Simulation summary

Pt5Ga3 (Pbam) / HSE03 / volume 14.9 Å³/atom [lab value: Pt5Ga3 (Cmmm): volume 14.74 Å³/atom (diffraction)]
KNi2Te2 (I4/mmm) / GGA-PBEsol / volume 22.9 Å³/atom
RhCu$_{2}$Al$_{4}$ (No. 12) / LDA / volume 13.4 Å³/atom
Na$_{2}$SiSe$_{3}$ (No. 36), (001) plane strained biaxially by +1% / GGA-PBEsol / volume 27.9 Å³/atom